Computed values

With GFN1-xTB (tight binding), we obtain for Al$_{5}$InAs$_{3}$P$_{3}$ in P1 (under uniaxial strain of +1.2% in the [100] direction) a volume per atom of 22.3 Å^3/atom. Calculations on delta1-MoN (under uniaxial strain of -1% in the [1-100] direction) with LDA yield a volume per atom of 9.8 Å^3/atom. In experiments on unstrained MoN (P63mc), the volume is 10.01 Å³/atom (diffraction).